TiZrGe2 (space group P-6m2) by LDA -> formation energy -0.49 eV per atom
Mg3Zn2O5 (space group R-3m) by PBEsol -> formation energy -2.21 eV per atom
Ge2Bi2Te5 (space group Cm) by MACE-MPA-0 (machine-learned potential) -> formation energy -0.15 eV per atom [expt.: Ge2Bi2Te5 (P-3m1): formation enthalpy -210 kJ/mol, or -0.2418 eV/atom (powder, 298 K, EMF of concentration cells)]
Rb2SbNbO6 (space group Fm-3m) by rSCAN -> formation energy -2.17 eV per atom
Ga3BAs3Sb (space group Cm) by PET-OMat-S+D3(BJ) (machine-learned potential) -> formation energy -0.01 eV per atom
B4NP3 (space group Pmm2) by PBE+D3 (remark: doubtful: it includes the strain energy of another functional's geometry) -> formation energy -0.42 eV per atom
Ga2AlP3 (space group P3m1) by MACE-MPA-0+D3(BJ) (machine-learned potential) -> formation energy -0.47 eV per atom
ScB7N8 (space group Cmm2) by PET-OMat-S+D3(BJ) (machine-learned potential) -> formation energy -1.02 eV per atom
chalcopyrite AgInSe2 (space group I-42d) by LDA -> formation energy -0.33 eV per atom [expt.: formation enthalpy -241.8 kJ/mol]
AgCoP2O7 (space group P21) by PBE+U -> formation energy -2.06 eV per atom
K6SbPTe8 (space group Amm2) by r²SCAN -> formation energy -0.79 eV per atom
Hf2PtCu (space group P4/mmm) by SevenNet-l3i5 (machine-learned potential) -> formation energy -0.59 eV per atom
B2NAs (space group R3m) by r²SCAN (remark: doubtful: it includes the strain energy of another functional's geometry) -> formation energy 0.08 eV per atom
InGaAs2 (space group P3m1) by PBEsol -> formation energy -0.22 eV per atom
BaPdO2 (space group P4/mmm) by SevenNet-l3i5 (machine-learned potential) -> formation energy -1.53 eV per atom
HfZrRuN3 (space group P-3m1) by revPBE (remark: doubtful: it includes the strain energy of another functional's geometry) -> formation energy -0.84 eV per atom
HfMoCN (space group P3m1) by r²SCAN (remark: doubtful) -> formation energy -0.60 eV per atom
Sn2SbNbO6 (space group Pmm2) by PBEsol -> formation energy -1.52 eV per atom
MnCoB2 (space group Pmn21) by PET-OMat-S (machine-learned potential) -> formation energy -0.42 eV per atom
Ga3AlN4 (space group P-43m) by RPBE (remark: doubtful: it includes the strain energy of another functional's geometry) -> formation energy -0.52 eV per atom
Ca2MgH4Sb2O10 (space group P-1) by r²SCAN (remark: doubtful: it includes the strain energy of another functional's geometry) -> formation energy -1.95 eV per atom
TiFeH2 (space group Cmmm) by LDA (remark: doubtful: it includes the strain energy of another functional's geometry) -> formation energy -0.49 eV per atom
InHgO (space group P4/mmm) by PBE -> formation energy -0.09 eV per atom
BaYCrO4 (space group Pnma) by PBE+U -> formation energy -3.11 eV per atom
DyBi2O4Cl (space group P4/mmm) by PBE -> formation energy -1.99 eV per atom
In2GaAlSb4 (space group R3m) by PBEsol -> formation energy -0.07 eV per atom
Ti2PtNiSi2 (space group Pmn21) by BLYP -> formation energy -0.77 eV per atom
SnGeTe4 (space group Cmmm) by PBE+D3(BJ) (remark: doubtful: it includes the strain energy of another functional's geometry) -> formation energy 0.19 eV per atom
BaMgB8 (space group Pmn21) by PBE+D3 (remark: doubtful: it includes the strain energy of another functional's geometry) -> formation energy -0.07 eV per atom
cubic BN by rev-vdW-DF2 -> formation energy -1.36 eV per atom [expt.: formation enthalpy -266.1 kJ/mol (cubic (c-BN), 298 K)]
GaAlNAs (space group P3m1) by PBEsol -> formation energy -0.38 eV per atom
AlGaN2 (space group P4/mmm) by SevenNet-l3i5 (machine-learned potential) -> formation energy -0.60 eV per atom